DFT results

With GGA-PBE, we obtain for a (100) slab of strontium titanium tin oxide (Sr$_{2}$TiSnO$_{6}$) (space group I4/m, #87) (11.3 Å film) an average distance from each atom to its closest neighbor of 2.061 Å, a vertical distance between the film's topmost and bottommost nuclei of 10.77 Å and a min. internuclear distance of 1.766 Å.
Calculations on a neutral native Al interstitial in Al$_{4}$GeO$_{8}$ (space group C2/m, #12) (26-atom cell, from the pure elements) with GGA-PBEsol yield an E$_{form}$ of 1.32 eV.
With GGA-PBE, we obtain for a (001) slab of ferruccite (sodium fluoroborate) (space group Cmcm, #63) (3.5 Å film) a CBM depth below vacuum of 1.83 eV.
With SevenNet-0 (machine-learned potential), we obtain for barium strontium bismuth antimonide (Ba$_{2}$Sr$_{2}$BiSb) (space group Imm2, #44) a Hill shear modulus of 7.98 GPa, an E$_{VRH}$ of 21.31 GPa, a largest normal-mode wavenumber at the simulation cell's Brillouin-zone center of 91.03 cm-1 and an energy relative to the composition-weighted average of Ba$_{4}$BiSb and Sr$_{4}$BiSb in their I4mm forms of 9.270 meV per atom.
With GGA-PBEsol, we obtain for a neutral interstitial Cu atom in sodium thallium oxide (NaTlO$_{2}$) (space group R$\bar{3}$m, #166) (28-atom cell) a calculated largest eigenvalue gap in the neighborhood of the Fermi level of 0.345 eV and a calculated E$_{gap}$ (HOMO-LUMO) of 0.000 eV.
With LDA, we obtain for Sc2InN3 (space group I4/mmm) a length of lattice vector a of 3.166 Å, a lattice constant c of 13.53 Å, a calculated density of 6.045 g/cm³, an average distance from each atom to its closest neighbor of 2.191 Å and a min. internuclear distance of 2.168 Å.
With LDA, we obtain for O3-type sodium chromium disulfide(11$\bar{2}$0) surface (space group R$\bar{3}$m, #166) (8.8 Å film) a net magnetization of 0.75 μB per atom.
With PBE0, we obtain for an Au-on-Pb substitution in molybdomenite (lead selenite) (1 in 6) a calculated E$_{gap}$ (HOMO-LUMO) of 2.337 eV, a cell spin magnetic moment of 1 Bohr magnetons and a maximum local spin moment of 0.529 Bohr magnetons.
With GGA-PBE, we obtain for a Ta-on-Nb substitution in NbSiC$_{2}$ (space group P6$_{3}$mc, #186) (1 in 8) a length of lattice vector a of 3.225 Å, a lattice constant c of 11.04 Å, an avg. dopant–NN distance (4 neighbors) of 2.085 Å and a relative change in mean atomic volume of 0.032 %.
With PBEsol0, we obtain for hafnium titanate(001) surface (space group P2/c, #13) (10.2 Å film) a CBM depth below vacuum of 3.12 eV.
With r²SCAN, we obtain for the (100) surface of Sc5AlN6 (space group C2/m) (19.9 Å film) a surface energy of 1.23 J m-2.
Calculations on TaGe2 (space group P6222) with vdW-DF-cx yield an atomic volume of 16.2 Å³ per atom. As measured, it has a volume of 15.79 Å³/atom (diffraction).